Calculated properties

tetragonal Bi2HgO6 (P4_2/mnm) | SevenNet-l3i5 (machine-learned potential) | atomic volume 15.0 Å³/atom
tetragonal Ba2O6PbSn (P4/mmm), biaxially strained by -1.5% in the (001) plane | PET-OMAD-S (machine-learned potential) | atomic volume 14.6 Å³/atom
monoclinic NbO8TaY2 (P2) | DFT (PBE) | atomic volume 12.5 Å³/atom
cubic Pd (Fd-3m) | DFT (LDA) | atomic volume 15.0 Å³/atom [experimental value: Pd (Fm-3m): volume 14.75 Å³/atom (diffraction)]
orthorhombic Si4Ti3W (Pmm2), at 4 gigapascals | DFT (PBEsol) | atomic volume 14.1 Å³/atom
orthorhombic CGe3Si2Sn2 (Amm2), +1.5% strain applied along the [010] axis | DFT (LDA) | atomic volume 20.6 Å³/atom
CuPt-ordered GaInSb2, at 4 gigapascals | DFT (r2SCAN) | atomic volume 29.8 Å³/atom
cubic Ir3Pb (Pm-3m) | AM05 | atomic volume 15.9 Å³/atom
cubic HfKLaO6Ti (F-43m) | DFT (r2SCAN) | atomic volume 12.8 Å³/atom
cubic CdMg (Fd-3m) | DFT (r2SCAN) | atomic volume 21.1 Å³/atom [experimental value: CdMg (Pmma): volume 21.31 Å³/atom (diffraction)]
tetragonal Ba2SSe (P4/mmm) | MACE-MPA-0+D3(BJ) (machine-learned potential) | atomic volume 34.4 Å³/atom
Ba2Mn2VF12 (P-1) | PBE+U | atomic volume 15.2 Å³/atom
SiGe (R3m), +1% biaxial strain in the (11-20) plane | Tersoff (force field) | atomic volume 21.6 Å³/atom
Pt4GeV (P-6m2), +1.2% biaxial strain in the (0001) plane | AM05 | atomic volume 14.9 Å³/atom
orthorhombic CoGeMgO4 (Imma), biaxially strained by +0.5% in the (010) plane | DFT (PBEsol) | atomic volume 10.3 Å³/atom
orthorhombic AlAs2In3P2 (Pmm2) | PET-OMat-S (machine-learned potential) | atomic volume 26.4 Å³/atom
CdF2 (Pnma) | optB88-vdW | atomic volume 12.4 Å³/atom [experimental value: CdF2 (Fm-3m): volume 13.03 Å³/atom (diffraction)]
cubic Li2O (Pn-3m) | PET-OMat-S (machine-learned potential) | atomic volume 12.2 Å³/atom [experimental value: Li2O (Fm-3m): volume 8.19 Å³/atom (diffraction)]
hexagonal Mo3N7W4 (P-6m2), biaxially strained by +2.4% in the (11-20) plane | DFT (r2SCAN) | atomic volume 10.6 Å³/atom
YAl2 (Fd-3m) | DFT (PBEsol) | atomic volume 19.8 Å³/atom
hexagonal AlGaIn2O6 (P-6m2), at 6 gigapascals | RPBE | atomic volume 11.6 Å³/atom
TiCr3S6 (R3) | DFT (PBEsol) | atomic volume 15.8 Å³/atom
B20 CoSi, biaxially strained by -1.5% in the (001) plane | PET-OMat-S+D3(BJ) (machine-learned potential) | atomic volume 10.3 Å³/atom
orthorhombic CaIrO3 (Cmcm) | DFT (r2SCAN) | atomic volume 11.4 Å³/atom [experimental value: volume 11.29 Å³/atom (2 K, diffraction)]
trigonal CoNi2 (P-3m1) | DFT (r2SCAN) | atomic volume 10.6 Å³/atom
monoclinic S4Se4Sn3Ti (Cm), +1.5% strain applied along the [100] axis | DFT (PBEsol) | atomic volume 24.1 Å³/atom
orthorhombic CdMg2Se6W (Imm2) | DFT (LDA) | atomic volume 28.8 Å³/atom
cubic AlAuCu2 (Fm-3m) | PET-OMat-S (machine-learned potential) | atomic volume 14.1 Å³/atom
HfSi2O6 (C222), +2% uniaxial strain along [010] | DFT (PBE) | atomic volume 17.4 Å³/atom
cubic InP (F-43m), biaxially strained by +1.2% in the (001) plane | GFN1-xTB (tight binding) | atomic volume 26.9 Å³/atom [experimental value: unstrained InP (F-43m): volume 25.03 Å³/atom (diffraction)]
monoclinic HfSi8TaTi2 (Pm), at 6 gigapascals | DFT (PBEsol) | atomic volume 14.1 Å³/atom
GaAl3S6 (R3) | PET-OMat-S (machine-learned potential) | atomic volume 17.8 Å³/atom